{"compound": "YPdZn4", "space_group": "F-43m", "system": "Cu substituting for Pd, 1 in 4", "method": "mTASK", "electronic DOS in a window of about ±0.4 eV centered on the Fermi energy [states/eV per atom]": 0.433}
{"compound": "NiTaO₄", "space_group": "I4₁md", "system": "(100) slab, 9.8 Å film", "method": "HISS", "VBM depth below vacuum [eV]": 9.1}
{"compound": "CoTe₂", "space_group": "C2/m", "system": "(110) slab, 10.0 Å film", "method": "PBEsol", "computed bandgap energy [eV]": 0.0, "lab value": "bulk CoTe2 (Pnnm): band gap 0 eV (a metal, no gap)"}
{"compound": "Zr₆VSb₂", "space_group": "P6̄2m", "method": "r2SCAN", "mean atomic volume [A^3/atom]": 22}
{"compound": "Ta8Co3NiAl12", "space_group": "R-3m", "method": "EAM (force field)", "remark": "doubtful: it relaxed to a cell whose proportions differ from the given one's by over 8%", "Hill-averaged shear modulus GH [GPa]": 36.43, "E_VRH [GPa]": 99.66, "C11 [GPa]": 168.9, "C12 [GPa]": 98.82, "C13 [GPa]": 99.94, "C33 [GPa]": 199.3}
{"compound": "SnSSe", "space_group": "F4̄3m", "system": "(110) slab, 9.4 Å film", "method": "r2SCAN", "CBM depth below vacuum [eV]": 5.0}
{"compound": "Mg₂Ir₅GaB₂", "space_group": "P4/mbm", "system": "substitutional indium on the gallium site (InGa), 1 in 4", "method": "mBEEF", "remark": "doubtful", "electronic DOS in a window of about ±0.4 eV centered on the Fermi energy [states/eV per atom]": 0.293}
{"compound": "filled skutterudite EuFe₄Sb₁₂", "system": "substitutional manganese on the iron site (MnFe), 1 in 8", "method": "MS0", "remark": "not the ground state; doubtful", "electronic DOS in a window of about ±0.4 eV centered on the Fermi energy [states/eV per atom]": 0.397, "spin polarization near the Fermi level [%]": 87.32, "total magnetic moment per cell [Bohr magnetons]": 9, "highest spin moment of any atom [Bohr magnetons]": 6.614}
{"compound": "Ir₃In₇", "space_group": "Im3̄m", "system": "substitutional copper on the iridium site (CuIr), 1 in 12", "method": "HSE06", "computed energy gap between occupied and unoccupied states [eV]": 0.000}
{"compound": "Nb₂Rh", "space_group": "I4/mcm", "system": "(100) slab, 6.2 Å film", "method": "HSE06", "remark": "doubtful: it includes the strain energy of another functional's geometry", "surface energy σ [J m⁻²]": 2.6}
{"compound": "CdSn7O8", "space_group": "Pmm2", "system": "sheet, 1 layer", "method": "vdW-DF3-opt2", "remark": "doubtful", "VBM depth below vacuum [eV]": 5.5}
{"compound": "La₄Pt₃Cu", "space_group": "Pmm2", "system": "substitutional palladium on the platinum site (PdPt) (site 3 of 3), 1 in 12", "method": "HSE06", "remark": "doubtful: it includes the strain energy of another functional's geometry", "ΔE_sub [eV]": 0.7}
{"compound": "Zn₃Cd₃S₂SeTe₃", "space_group": "Cm", "method": "r2SCAN", "formation enthalpy [eV/atom]": -0.7}
{"compound": "ordered Mg₀.₅Hg₀.₂₅Zn₀.₂₅S", "space_group": "I4̄2m", "system": "(100) slab, 14.2 Å film", "method": "HSE06", "computed lowest direct bandgap [eV]": 2.865}
{"compound": "LiBaBi", "space_group": "P4/nmm", "system": "(100) surface, 12.4 Å film", "method": "WC", "VBM depth below vacuum [eV]": 2.4}
{"compound": "ordered Cu₂SiTe₀.₅Se₂.₅", "space_group": "P1", "method": "r2SCAN", "mean atomic volume [A^3/atom]": 22}
{"compound": "Nb₆MoCr", "space_group": "I4/mmm", "method": "r2SCAN", "mean atomic volume [A^3/atom]": 17}
{"compound": "HfTa₄Nb₂C₇", "space_group": "P1̄", "system": "neutral interstitial hydrogen (Hᵢ), 28-atom cell, from the pure elements", "method": "HSE06", "remark": "doubtful: it includes the strain energy of another functional's geometry", "formation energy E_f [eV]": 1.7}
{"compound": "HfGeO4", "space_group": "I41/a", "system": "(101) surface, 13.2 Å film", "method": "r2SCAN+rVV10", "VBM depth below vacuum [eV]": 6.5}
{"compound": "HfTa₂AlC₂", "space_group": "P6₃/mmc", "system": "substitutional germanium on the carbon site (GeC), 1 in 16", "method": "r2SCAN", "lattice parameter a [Å]": 3.174, "c lattice constant [Å]": 19.28, "average distance from the dopant site to its 6 nearest neighbors [Å]": 2.428, "volumetric strain based on volume per atom [%]": 2.258}
{"compound": "Ti₂PtNi₂", "space_group": "P4/mbm", "system": "(100) slab, 13.4 Å film", "method": "PBEsol", "surface energy σ [J m⁻²]": 2.5}
{"compound": "InBiS", "system": "sheet", "method": "HISS", "VBM depth below vacuum [eV]": 5.3}
{"compound": "CdGa₄O₇", "space_group": "C2/c", "system": "substitutional nickel on the gallium site (NiGa) (site 2 of 2), 1 in 8", "method": "PBEsol", "total magnetic moment per cell [Bohr magnetons]": 3, "highest spin moment of any atom [Bohr magnetons]": 1.805}
{"compound": "HfTiMoNi", "space_group": "F4̄3m", "system": "neutral hafnium monovacancy (VHf), 32-atom cell, from the pure elements", "method": "r2SCAN", "formation energy E_f [eV]": 3.9}
{"compound": "Hf2ZrTiN2", "space_group": "Amm2", "system": "neutral Hf-on-Zr antisite, 24-atom cell", "method": "r2SCAN", "average nearest-neighbor outward relaxation at the defect site [Å]": -0.025, "max. displacement of host atoms [Å]": 0.027}
{"compound": "ordered Ba₀.₅Sr₀.₅ZnSi₀.₅Sn₀.₅", "space_group": "P3m1", "system": "(112̄0) slab, 8.9 Å film", "method": "r2SCAN", "mean nearest-neighbour distance [Å]": 2.731, "film thickness (nucleus to nucleus) [Å]": 7.382, "minimum distance between any two atoms [Å]": 2.375}
{"compound": "GdPtSi", "space_group": "I4₁md", "system": "(100) slab, 8.2 Å film", "method": "r2SCAN", "electron work function [eV]": 3.7}
{"compound": "V3Si2", "space_group": "P4/mbm", "method": "r2SCAN", "mean atomic volume [A^3/atom]": 13}
{"compound": "Ba₃SrO₃", "space_group": "R3m", "method": "HSE06", "remark": "doubtful: it includes the strain energy of another functional's geometry", "mixing enthalpy with respect to P4̄3m Ba₄O₃ and P4̄3m Sr₄O₃ [meV/atom]": 7.462}
{"compound": "Cu2HgGeS2Te2", "space_group": "Fmm2", "system": "Mg substituting for Cu, 1 in 8", "method": "LDA", "remark": "doubtful: it includes the strain energy of another functional's geometry", "ΔE_sub [eV]": -1.2}
{"compound": "Y₈SbTe₄Se₃", "space_group": "R3̄m", "method": "SOGGA11", "electronic DOS in a window of about ±0.4 eV centered on the Fermi energy [states/eV per atom]": 0.454}
{"compound": "La₈GeP₃Te₄", "space_group": "R3̄m", "system": "substitutional bromine on the tellurium site (BrTe) (site 1 of 2), 1 in 8", "method": "r2SCAN", "electronic DOS in a window of about ±0.4 eV centered on the Fermi energy [states/eV per atom]": 0.395}